Simulation summary

Calculations on the (11-1) surface of Bi4MgO9 (P2/c) with r2SCAN meta-GGA yield a valence band maximum below the vacuum level of 6.53 eV.
Calculations on the yttrium scandium nitride Y5ScN6 (C2/m) with HSE06 hybrid DFT yield a calculated minimum vertical gap between the valence and conduction bands of 1.56 eV.
Calculations on the cerium cobalt germanide CeCoGe (P4/nmm) with r2SCAN meta-GGA yield a mean atomic volume of 19.6 Å3/atom. In experiments on it, the volume is 19.90 Å³/atom (diffraction).
Calculations on the Sr-Gd-Bi compound SrGdBi (P4/nmm) with r2SCAN+rVV10 yield a modulus of elasticity in shear of 23 GPa and a Young's modulus (Y) of 58 GPa.
With r2SCAN meta-GGA, we obtain for the (0001) surface of Zr8O2N3 (R-3m) a surface energy per unit area of 1.87 J m-2.
With r2SCAN meta-GGA, we obtain for the rubidium rhenium arsenide RbRe3As2 (C2/m) a bulk modulus B0 of 67 GPa.
With r2SCAN, against HSE06's band edges, we obtain for Cd replacing Si in 24R-SiC a donor ionisation energy (EC − ED) of 2.01 eV, an energy of the defect's acceptor level (E_VBM = 0) of 1.14 eV, an energy separation between the deepest defect level and the nearest band edge of 1.14 eV and a defect emission peak energy of 1.26 eV.
Calculations on the barium hafnium oxide Ba2HfO4 (Pbam) with r2SCAN+rVV10 yield a bulk modulus B0 of 111 GPa.
With r2SCAN meta-GGA, we obtain for TcCd7Ag16Si8O32 (P1) a bulk modulus B0 of 87 GPa.
Calculations on La4K5Si4O16F (I-4) with r2SCAN meta-GGA yield a high-frequency dielectric constant ε∞ (r2SCAN) of 3.11.
Calculations on the (121) facet of barium sulfide BaS3 (P21212) with r2SCAN+rVV10 yield a surface energy per unit area of 0.45 J m-2.
With r2SCAN meta-GGA, we obtain for W15CrRh48 (Fmm2) a modulus of elasticity in shear of 148 GPa and a Young's modulus (Y) of 383 GPa.
With r2SCAN meta-GGA, we obtain for the Sm-Ni-Ga compound Sm3Ni6Ga2 (Im-3m) a bulk modulus B0 of 103 GPa.
Calculations on the (10-1) Sc6SeS5 surface (C2/m) with r2SCAN+rVV10 yield a surface energy per unit area of 0.79 J m-2.
With r2SCAN meta-GGA, we obtain for the La-Ni-Sn compound La3Ni2Sn3 (Cmcm) a mean atomic volume of 25.2 Å3/atom.
With the study of adsorption in HSE06 (starting from r2SCAN's structures), we obtain for the (001) facet of raspite (WPbO4) (P21/c) an E_ads of OH (HSE06) of 2.46 eV.
Calculations on BaPr2ZnS5 (I4/mcm) with HSE06 hybrid DFT (remark: 4f levels left out) yield a calculated band gap of 2.09 eV.
With HSE06 hybrid DFT, we obtain for Li2NaAsO4 (Pmn21) a calculated band gap of 6.16 eV.
With r2SCAN meta-GGA, we obtain for HfMnNi6 (P63/mmc) a bulk modulus B0 of 185 GPa.
With RPBE, we obtain for the (100) facet of maslovite (PtBiTe) a RPBE-calculated hydrogen adsorption energy ΔE_H* of -0.15 eV, an adsorption energy of OH calculated with the RPBE functional of 0.75 eV and a ΔE(*H) − ΔE(*OH) (GGA-RPBE) of -0.90 eV.
With r2SCAN meta-GGA, we obtain for LiCsTeO4 (I-4) a theoretical density of 3.84 g/cc, a formation energy ΔEcp relative to the most competing phases of 45 meV atom⁻¹ and a cohesive energy (E_coh) of 3.83 eV per atom.
Calculations on MnCoAl5 (P4/mmm) with r2SCAN meta-GGA (remark: the magnetic order is undecided) yield a site magnetic moment (max.) of 3.48 μ_B, a magnetization of 0.39 T, an absolute spin polarisation at the Fermi level of 6 % and an energy of the lowest non-ferromagnetic order relative to the ferromagnetic state of 2 meV per magnetic atom.
Calculations on Ni5GeAs (P4/mmm) with r2SCAN meta-GGA yield a modulus of elasticity in shear of 65 GPa and a Young's modulus (Y) of 175 GPa.
Calculations on the thallium yttrium nitride TlY4N3 (P63/mmc) with r2SCAN meta-GGA yield a mean atomic volume of 17.9 Å3/atom.
Calculations on the lutetium iridium boride Lu2Ir5B4 (Fmmm) with r2SCAN meta-GGA yield a modulus of elasticity in shear of 119 GPa and a Young's modulus (Y) of 307 GPa.
Calculations on NiZn2SeO6 (R3) with r2SCAN+U yield a theoretical density of 6.05 g/cc and a formation energy ΔEcp relative to the most competing phases of 59 meV atom⁻¹.
With r2SCAN meta-GGA, we obtain for Ag2VO2(AsO4) (P-1) a mean atomic volume of 13.1 Å3/atom.
With r2SCAN meta-GGA, we obtain for the copper zinc aluminum sulfide CuZn2AlS4 (I-42m) a mean atomic volume of 19.0 Å3/atom.
With r2SCAN meta-GGA, we obtain for the rhodium zirconium oxide RhZr7O16 (P1) a mean atomic volume of 11.4 Å3/atom.
Calculations on the (010) surface of Cd2ZnS3 (Cmc21) with r2SCAN+rVV10 yield a valence band maximum below the vacuum level of 6.20 eV.
Calculations on Cu2ZnGeTe4 (I-42m) with r2SCAN meta-GGA yield an E_f of -0.23 eV per atom.
Calculations on the silver cadmium gallium telluride AgCd2GaTe4 (I-42m) with r2SCAN+rVV10 yield a calculated band gap of 0.94 eV.